| compound | symmetry | measured | method | r²SCAN bandgap including SOC [eV] |
|---|---|---|---|---|
| Na2YRhO4 | P2/m | - | r2SCAN+SOC | 1.47 |
| Ba3BAsS7 | Pnma | - | r2SCAN+SOC | 1.78 |
| Sr3Ga2N4 | Pnna | - | r2SCAN+SOC | 2.15 |
| Hf3N4 | Pnma | Hf3N4 (I-43d): band gap 2.05 eV (soft X-ray absorption and emission spectroscopy) | r2SCAN+SOC | 1.37 |
| AlOF | P41212 | - | r2SCAN+SOC | 5.99 |
| TlPbGaF6 | P312 | - | r2SCAN+SOC | 4.30 |
| Cs3TaF8 | P63mc | - | r2SCAN+SOC | 4.63 |
| CdGaAsS | R3m | - | r2SCAN+SOC | 0.91 |